HSE06 run on cubic perovskite SrTaO3 in Pm-3m, +3% biaxial strain in the (110) plane finished: computed band gap Eg = 0.00 eV
LDA run on Ge3Sb2Se2Te4 in R3m finished: DOS near EF (about ±0.4 eV) = 0.243 states/eV per atom
HSE06 run on Hf3Co6B3Si2Ge in Fmm2, -2.25% biaxial strain in the (001) plane finished: volume = 11.3 Å³ per atom
B3LYP run on ScPbIO6 in P312, on the lattice of GaPbIO6 finished: computed band gap Eg = 3.73 eV
PBEsol run on Fe2Co7Pt3 in Cm finished: volume = 11.9 Å³ per atom
PBEsol run on FeCoNi2 in I4/mmm finished: volume = 10.6 Å³ per atom
HSE06 run on SrCu2O2 in I41/amd finished: me* = 0.36 m0
PET-OMat-S (machine-learned potential) run on TiAl3-type Pd3In in I4/mmm finished: C44 = 73.20 GPa, νH = 0.357, longitudinal wave velocity of the polycrystalline aggregate = 4.269 km/s, polycrystalline transverse sound velocity = 2.014 km/s, Debye temperature from elastic wave velocities = 265.4 K
OFR2 run on B2 IrAl, +1.5% uniaxial strain along [001], other dimensions held (remark: doubtful: the average over energy may be far from the value at the Fermi level itself, and can even change the other way) finished: DOS near EF (about ±0.2 eV) = 0.339 states/eV per atom
r2SCAN run on Co2Cu4AgMg in Pmm2 finished: DOS near EF (about ±0.2 eV) = 0.402 states/eV per atom, degree of spin polarisation around EF = -33.46 %, max. atomic spin moment ms = 1.794 Bohr magnetons
r2SCAN run on Sb3Al5PAs7 in Pm finished: R at 589 nm = 40.63 %, n(589 nm) = 3.837, imaginary part of the refractive index at 589 nm = 1.567, n(193 nm) = 1.252, imaginary part of the refractive index at 193 nm = 2.381
HSE06 run on Mo4AlSn in I422 finished: DOS near EF (about ±0.2 eV) = 0.637 states/eV per atom, C11 = 186.1 GPa, C12 = 235.1 GPa, C13 = 111.9 GPa, C33 = 330.8 GPa, C44 = 59.03 GPa
PBEsol run on Li4CoN2 in Immm (remark: doubtful: two programs disagree under PBEsol) finished: max. atomic spin moment ms = 1.071 Bohr magnetons
vdW-DF-cx run on FePt2Ni in Pmmm finished: computed band gap Eg = 0.00 eV
PBEsol run on SrTa2O6 in C2/m, +1% biaxial strain in the (100) plane finished: volume = 14.8 Å³ per atom [experiment: unstrained SrTa2O6 (Pnma): volume = 13.12 Å³/atom (diffraction)]
PBEsol run on Au4MnGa in Cmmm finished: DOS near EF (about ±0.2 eV) = 0.281 states/eV per atom, degree of spin polarisation around EF = 3.70 %, G_VRH = 24.74 GPa, VRH Young's modulus = 70.31 GPa, max. atomic spin moment ms = 3.828 Bohr magnetons, νH = 0.421